formula; space group; system; method; remark; result; experimental value
V₂MoO₈; -; Ti_V center (site 2 of 2) in a sheet, 1 of 6 replaced; DFT (PBE); doubtful; E_vac − E_VBM 8.49 eV; -
ScTlS2; P63/mmc; (11-20) surface, 5.6 Å film; DFT (PBEsol); -; calculated band gap E_g 1.17 eV; bulk ScTlS2 (P63/mmc): band gap 1.51 eV (optical)
MnCoAl₂; -; (110)-cut slab, ~8 Å thick; DFT (PBEsol); -; work function φ 4.77 eV; -
Fe2P-type Pt2Ge; P-62m; (10-10) surface, 5.9 Å film; DFT (PBEsol); -; work function φ 5.11 eV; -
HfWNi₄; -; (100)-cut slab, t_film ≈ 8 Å, surface ∥ parent {001}_tet, Pt replacing the outermost Ni; DFT (PBEsol); -; "average nearest-neighbor distance ⟨d_NN⟩ 2.558 angstrom; thickness between the outermost atoms 6.855 angstrom; d_NN between a substituted site and the rest of the film 2.643 angstrom"; -
rhombohedral ScGeSbTe₄; R3m, rhombohedral; two-dimensional crystal, number of layers: 1; DFT-LDA; doubtful; E_vac − E_VBM 5.04 eV; -
2H-SnS₂; P3̄m1, trigonal; two-dimensional crystal, 3-layer-thick film; r2SCAN meta-GGA; -; electron affinity χ 5.36 eV; SnS2 (P-3m1): electron affinity 4.16 eV (single crystal, 300 K, slight surface contamination, possible band bending, XPS and IPES)
cubic Zn₄S₃O; P4̄3m, cubic; neutral Hᵢ center, 32-atom simulation cell, with respect to the elemental phases; SevenNet-l3i5 (machine-learned potential); -; formation energy E_f 0.16 eV; -